1. ordered Cd₀.₈Zn₀.₂Se₀.₄Te₀.₆ in Imm2, No. 44: r2SCAN (remark: without LO-TO splitting) highest-frequency Γ mode without LO–TO splitting 187 cm^-1
2. ordered Sn₀.₈₇₅Si₀.₁₂₅ in R3m, No. 160, +1.5% biaxial strain in (112̄0), no Poisson relaxation: r2SCAN (remark: without LO-TO splitting) highest-frequency Γ mode without LO–TO splitting 312 cm^-1
3. ordered Mg₀.₇₅Cd₀.₂₅S₀.₂₅Se₀.₂₅Te₀.₅ in Cm, No. 8: rev-vdW-DF2 computed band gap 1.5 eV
4. Co3 Rh1 Si8 in Pm3̄m, No. 221: HSEsol density of states within about 0.4 eV of the Fermi energy 0.241 states/eV per atom
5. cubic Laves phase NdIr₂: HSE06 net magnetic moment μ 1.1 μB/atom; vs experimental value: saturation moment per atom = 0.533 μB (MgCu2 type, 0 K)
6. Mo1 Nb1 Pd1 Zr1 in F4̄3m, No. 216: MACE-MPA-0 (machine-learned potential) longitudinal wave velocity of the polycrystalline aggregate 5.036 km/s, polycrystalline shear wave velocity 2.095 km/s, Debye temperature (elastic) 271.5 K
7. C3 Nb1 V1 W1 in I4mm, No. 107, under uniaxial strain of +1.5% in the [100] direction: HSE06 cell volume per atom 10 Å3/atom
8. KIrS2 in P-3m1: AM05 computed band gap 1.2 eV
9. Ag1 Br4 Cl4 Cu3 in C2/m, No. 12: HSE06+D3(BJ) (remark: doubtful) cell volume per atom 24 Å3/atom
10. D022 TaPd₃ in I4/mmm, No. 139, +3% biaxial strain in (001), no Poisson relaxation: PBEsol density of states within about 0.2 eV of the Fermi energy 0.389 states/eV per atom, Fermi velocity averaged over the Fermi surface 5.009 10⁵ m/s, strain energy 41.13 meV atom⁻¹, mean in-plane stress σ∥ (positive = tensile) 13.54 GPa
11. Al1 O2 S1 Y1 in P4mm, No. 99: LDA (remark: without LO-TO splitting) highest-frequency Γ mode without LO–TO splitting 648 cm^-1
12. AgLiHgSiS4 in I-4: AM05 (remark: doubtful: it includes the strain energy of another functional's geometry) heat of formation -0.6 eV/atom
13. B2 CoAl in Pm-3m, +3% biaxial strain in the (111) plane: MACE-MPA-0 (machine-learned potential) cell volume per atom 12 Å3/atom
14. SrMgS2 in P4/mmm: PET-OMAD-S (machine-learned potential) heat of formation -1.7 eV/atom
15. C3 N3 Nb1 Ti5 in P4mm, No. 99: r2SCAN+SOC heat of formation -1.4 eV/atom
16. O6 Pb1 Sc2 Sn1 in R3, No. 146: r2SCAN+rVV10 computed lowest direct band-gap energy E_dir 2.786 eV
17. Al4 As3 Ga2 N3 in Pmm2, No. 25: HSE06 (remark: doubtful) computed lowest direct band-gap energy E_dir 0.392 eV
18. As1 B4 Sb3 in R3m, No. 160: PBEsol (remark: without LO-TO splitting) highest-frequency Γ mode without LO–TO splitting 660 cm^-1
19. ThCr2Si2-type BaNi₂As₂: HSE06 computed band gap 0.0 eV; vs experimental value: band gap = 0 eV (metallic, no gap)
20. Ag2 Ga1 In1 Sr1 in Imm2, No. 44: r2SCAN bulk resistivity at room temperature 20 μΩ cm
21. H6 Mg2 Sr1 in P4/mmm, No. 123, at 8 GPa: r2SCAN (remark: without LO-TO splitting) highest-frequency Γ mode without LO–TO splitting 2120 cm^-1
22. Ag1 Au1 Sn8 in C222, No. 21, (100) in-plane biaxial strain of -2%: r2SCAN+SOC cell volume per atom 25 Å3/atom
23. FrPdO2 in Cmcm: HSE06 cell volume per atom 26 Å3/atom
24. Au5 Ge1 Sb1 in P4/mmm, No. 123: MACE-MPA-0 (machine-learned potential) bulk elastic modulus 95 GPa